Y2BiO2 (I4/mmm), +2.4% biaxial strain in the (100) plane
functional: SevenNet-l3i5 (machine-learned potential)
atomic volume: 21.2 Å³/atom

3R-WSe2 (R3m)
functional: r2SCAN+D3(BJ)
atomic volume: 20.6 Å³/atom
lab value: WSe2 (P63/mmc): volume 20.15 Å³/atom (diffraction)

PbGe2SSe2 (P-3m1, trigonal)
functional: PBEsol
remark: without LO-TO splitting
highest-frequency Γ mode without LO–TO splitting: 211 cm^-1

Pd3Mg (R-3m, rhombohedral)
functional: r2SCAN
unit-cell edge length a: 5.566 angstrom
cell length c: 6.793 angstrom
ρ: 9.390 g/cm3
average nearest-neighbor distance ⟨dNN⟩: 2.777 angstrom
mean Mg–neighbor distance (12 nearest neighbors): 2.780 angstrom